CaY2InC (calcium yttrium indium carbide) (P4/mmm) by OFR2 => D(E) averaged from about 0.2 eV below to about 0.2 eV above EF 0.880 states/eV per atom
rhombohedral CuLaO3 by LDA => average volume per atom 11.1 Å³ per atom [expt.: volume = 11.54 Å³/atom (diffraction)]
ScZn2NiB (scandium zinc nickel boride) (P4/mmm) by PBEsol => average volume per atom 13.2 Å³ per atom
NaTlS (sodium thallium sulfide) (P3m1) by r2SCAN => ρ 5.266 g/cm³, mean NN distance 2.770 Å, lattice parameter along the a axis 4.086 Å, lattice constant c 5.657 Å, average Na-site bond length (3 nearest neighbors) 2.731 Å
In5Sn intermetallic (Cmmm) by PET-OMAD-S (machine-learned potential) => formation energy per atom 0.00 eV/atom
Pt4ZnGa3Ge4 (platinum zinc gallium germanide) (P-43m) by MACE-MPA-0 (machine-learned potential) => formation energy per atom -0.46 eV/atom
InN (F-43m), -2.4% biaxial strain in the (001) plane by r2SCAN => average volume per atom 15.4 Å³ per atom [expt.: unstrained InN (P63mc): volume = 15.39 Å³/atom (diffraction)]
Cs2NaWF6 (Fm-3m) by r2SCAN => lattice parameter along the a axis 8.815 Å, ρ 5.688 g/cm³, mean NN distance 2.305 Å